Calculated properties

crystal & space group & system & method & remark & highest phonon wavenumber at q = 0 (without LO–TO splitting) [cm-1] & measured \\
\hline
anatase (TiO$_2$) & - & under uniaxial strain of +2% in the [110] direction, other dimensions fixed & DFT-PBE & without LO-TO splitting & 578 & unstrained TiO2 (anatase, I41/amd): highest zone-centre phonon 639 cm⁻¹ (powder, Raman) \\
Hf3Zr2Se10 & P-3m1 & +1% biaxial strain in the (0001) plane, other dimensions held & MACE-MPA-0+D3(BJ) (machine-learned potential) & without LO-TO splitting & 226 & - \\
wurtzite ZnS & P6$_3$mc & uniaxial strain ε = -2% along [11$\bar{2}$0] & DFT-PBEsol & without LO-TO splitting & 339 & unstrained ZnS (F-43m): highest zone-centre phonon 276.9 cm⁻¹ (inelastic neutron scattering at room temperature) \\
CuMnTe$_2$ & R$\bar{3}$m & - & SevenNet-0 (machine-learned potential) & without LO-TO splitting & 170 & - \\
ordered Sn$_{0.5}$Ge$_{0.5}$Se & Pm & - & DFT-PBEsol & without LO-TO splitting & 137 & - \\
SrBPF$_{10}$ & P$\bar{6}$2m & - & PET-MAD-S 1.6 (machine-learned potential) & without LO-TO splitting & 1111 & - \\
Co$_2$NiAl & Fm$\bar{3}$m & P = 6 GPa & DFT-PBEsol & without LO-TO splitting & 373 & - \\
BiScO3 & R3c & at 5 GPa & DFT-r2SCAN & without LO-TO splitting & 694 & - \\
LuTaO$_4$ & P$\bar{4}$m2 & - & PET-OMat-S (machine-learned potential) & without LO-TO splitting & 658 & - \\
zinc-blende CdS & - & P = 2 GPa & DFT-PBEsol & without LO-TO splitting & 246 & CdS (F-43m): highest zone-centre phonon 246 cm⁻¹ (film, 4.1 nm, 100 K, in situ resonant Raman) \\
ordered Si$_{0.5}$Ge$_{0.5}$ & Pmna & - & GFN1-xTB (tight binding) & without LO-TO splitting & 438 & Si0.5Ge0.5 (diamond-type random alloy, Fd-3m): highest zone-centre phonon 490 cm⁻¹ (film, 300 K, Raman scattering) \\
NaAgBr$_2$ & P4/mmm & - & DFT-PBEsol & without LO-TO splitting & 179 & - \\
Ca$_2$CuAsO$_4$ & P4/mmm & - & MACE-MPA-0 (machine-learned potential) & without LO-TO splitting & 501 & - \\
Ga$_5$AlN$_4$P$_2$ & P3m1 & - & PET-MAD-S 1.6 (machine-learned potential) & without LO-TO splitting & 683 & - \\
wurtzite GaAs & P63mc & +2.4% biaxial strain in the (0001) plane & Tersoff (force field) & without LO-TO splitting & 338 & GaAs (P63mc): highest zone-centre phonon 267 cm⁻¹ (nanostructure, Raman scattering at room temperature) \\
Sn2GeSiO8 & I-4 & - & MACE-MPA-0+D3(BJ) (machine-learned potential) & without LO-TO splitting & 839 & - \\
In2TeS & R-3m & - & MACE-MPA-0 (machine-learned potential) & without LO-TO splitting & 107 & - \\
In$_4$GaP$_3$As$_2$ & R3m & - & PET-MAD-S 1.6 (machine-learned potential) & without LO-TO splitting & 335 & - \\
ordered Hf$_{0.5}$Zr$_{0.5}$O$_2$ & P$\bar{4}$m2 & uniaxial strain ε = +3.6% along [001] & DFT-PBEsol & without LO-TO splitting & 660 & - \\
BaSnN$_3$ & Pm$\bar{3}$m & - & DFT-PBE & without LO-TO splitting & 605 & - \\
Pt$_2$AgZn & Pmmm & - & optB88-vdW & without LO-TO splitting & 199 & - \\
ordered Sn$_{0.5}$Si$_{0.5}$S$_2$ & P$\bar{4}$m2 & - & r2SCAN+rVV10 & without LO-TO splitting & 587 & - \\
CuCo2 & P-6m2 & - & MACE-MPA-0 (machine-learned potential) & without LO-TO splitting & 249 & - \\
MgCdS2 & R3m & - & PET-MAD-S 1.6 (machine-learned potential) & without LO-TO splitting & 344 & - \\